Q: What does HSE06+D3(BJ) give for C₅H₅NTe₃ [P-1]?
A: The calculated lowest direct band-gap energy E_dir is 0.775 eV.

Task: estimate the PBEsol result for cubic InSc₃.
Answer: atomic volume 22.1 A^3/atom
Measurements on InSc3 (P63/mmc) find a volume of 23.13 Å³/atom (diffraction).

Task: estimate the MS0 result for Au₄In₃SbSn₂ [P3m1] (remark: doubtful: it includes the strain energy of another functional's geometry).
Answer: formation energy from the elements -0.28 eV atom⁻¹

Q: What does rMS-RPBEl give for CrS₄Se₂V₂ [P3m1]?
A: The net magnetic moment μ is 0.21 Bohr magnetons per atom.

Q: What does r2SCAN give for ordered Ti₀.₇₅Hf₀.₂₅C [Cmmm] (-3% biaxial strain in the (001) plane)?
A: The N(E) within ~0.2 eV of EF is 0.128 states/eV per atom and the average in-plane stress (tensile positive) is -19.15 GPa.

Q: What does PBEsol give for ScZr8 [P6/mmm] (remark: without LO-TO splitting)?
A: The highest optical phonon frequency at Γ is 190 cm-1.

Task: estimate the MACE-MPA-0 (machine-learned potential) result for Ir₃W₂Zn [P4/mmm].
Answer: formation energy from the elements -0.31 eV atom⁻¹

Q: What does SOGGA give for Mn6CoNi3 [P4mm] (remark: doubtful)?
A: The net magnetic moment μ is 0.56 Bohr magnetons per atom.

Q: What does GW (G₀W₀@HSE06) give for La₂MgO₆Ti [R-3]?
A: The calculated Eg is 5.77 eV.

Task: estimate the PBEsol result for PbPtSr [P2₁3].
Answer: N(E) within ~0.4 eV of EF 0.525 states/eV per atom

Task: estimate the HSE06+D3 result for ordered Al₀.₅In₀.₅SiO₃ [P312].
Answer: calculated Eg 1.41 eV

Task: estimate the PET-OMat-S+D3(BJ) (machine-learned potential) result for ordered W₀.₂₅Mo₀.₇₅SSe₀.₅Te₀.₅ [P3m1] (P3m1 order with 0% unlike pairs).
Answer: atomic volume 19.5 A^3/atom

Q: What does HSE06+D3 give for C6H3I3 [C2/c]?
A: The mean radius of the first coordination shell around the iodine site is 2.081 Å.

Q: What does evGW@r2SCAN give for H₄Pb [C2/c] (at 2 GPa)?
A: The calculated lowest direct band-gap energy E_dir is 6.820 eV.

Q: What does HSE06 give for IN₃Pb [P2₁/m]?
A: The median optical transition energy is 5.743 eV.

Task: estimate the PBEsol+DMFT result for Ag₂Cu₃Ru [P3m1].
Answer: largest persistent d-electron local moment in the paramagnet 0.473 μB, largest instantaneous d-shell moment m_inst 1.600 μB and QP mass enhancement 1.344